Compound, Space group, System, Theory, Remark, Result, experimental value
Sr2OBrI, "C2/m, #12", -, r2SCAN+D4, without LO-TO splitting, highest zone-center phonon frequency 462 cm-1, -
CdHgZn2Se4, P3m1, at 6 GPa, AM05, -, computed smallest direct gap 0.330 eV, -
La2TeSeHF, "Imm2, #44", -, HSE06, -, formation energy -2.34 eV/atom, -
AlN, F-43m, +3.6% shear strain between [001] and [110], M08-SO, -, computed band gap 7.06 eV, "unstrained AlN (zincblende, F-43m): band gap = 5.34 eV"
zinc-blende mercury telluride, -, (001) plane strained biaxially by -3%, LDA, without LO-TO splitting, highest zone-center phonon frequency 128 cm-1, "HgTe (zinc blende, F-43m): highest zone-centre phonon = 116 cm⁻¹ (film, 1.5 K, resonant Raman scattering)"
Ni2SiO4 (nickel orthosilicate), "Fd-3m, #227", (110) plane strained biaxially by +1.6%, SevenNet-0 (machine-learned potential), without LO-TO splitting, highest zone-center phonon frequency 771 cm-1, unstrained Ni2SiO4 (Fd-3m): highest zone-centre phonon = 848 cm⁻¹ (Raman)
CV2, "P-3m1, #164", "ε_[11-20] = -1.2%, uniaxial", HSE06, -, computed band gap 0.00 eV, "unstrained VC0.5 (alloy, orthorhombic, Pbcn): band gap = 0 eV (a metal, no gap)"
Co2RhAl, "P4/mmm, #123", -, r2SCAN+rVV10, -, formation energy -0.33 eV/atom, -
TiAg4Al, "Cmmm, #65", -, TM, -, density of states within about 0.2 eV of the Fermi level 0.400 states/eV per atom, -
SrRuCuSi2, I-4m2, -, r²SCAN, -, phonon-limited resistivity at 300 K 43.8 μΩ cm, -
MgCd2Hg2Te5, "R3m, #160", -, LDA, -, volume 33.6 Å³/atom, -
K3Na6As2P, "Immm, #71", -, PBEsol, doubtful, static dielectric constant 18.8, -
L21 YPd2Sn, -, -, r2SCAN+rVV10, -, formation energy -0.92 eV/atom, -
In4AlAs3Sb2, Cm, -, r²SCAN, -, volume 29.7 Å³/atom, -
Sr3CaSe8, "P2, #3", "ε_[001] = +1.6%, uniaxial", PBEsol, without LO-TO splitting, highest zone-center phonon frequency 232 cm-1, -
InSb3STe2Se3, "Cm, #8", -, optB88-vdW, -, hole mass (harmonic mean over directions) 0.453 m_e, -